Calculated properties

Crystal; Symmetry; Case; experiment; Functional; Remark; Result
C2 Nb1 Ta1; P4/mmm, No. 123; -; -; PET-OMAD-S (machine-learned potential); -; "stiffness matrix element C44 100.3 GPa; ν_VRH 0.289; polycrystalline longitudinal elastic wave velocity v_l 6.525 km s⁻¹; polycrystalline transverse sound velocity 3.556 km s⁻¹; elastic Debye temperature θ_D 531.3 K"
Li12ReMoN8; P-4m2; -; -; PET-OMat-S (machine-learned potential); -; minimum optical phonon frequency ω_min at the Γ point (imaginary modes negative) 144.2 cm-1
Cd1 S1; P63mc, No. 186; lattice parameters set to CdSe values; Cd1 S1 (F-43m): highest zone-centre phonon 246 cm⁻¹ (film, 4.1 nm, 100 K, in situ resonant Raman); DFT-LDA; without LO-TO splitting; ω_max(Γ) 253 cm-1
Al4 S2 Se1 Te1; P3m1, No. 156; lattice parameters set to Ga4TeSeS2 values; -; rVV10; -; "stiffness matrix element C33 44.67 GPa; stiffness matrix element C44 11.55 GPa; ν_VRH 0.262"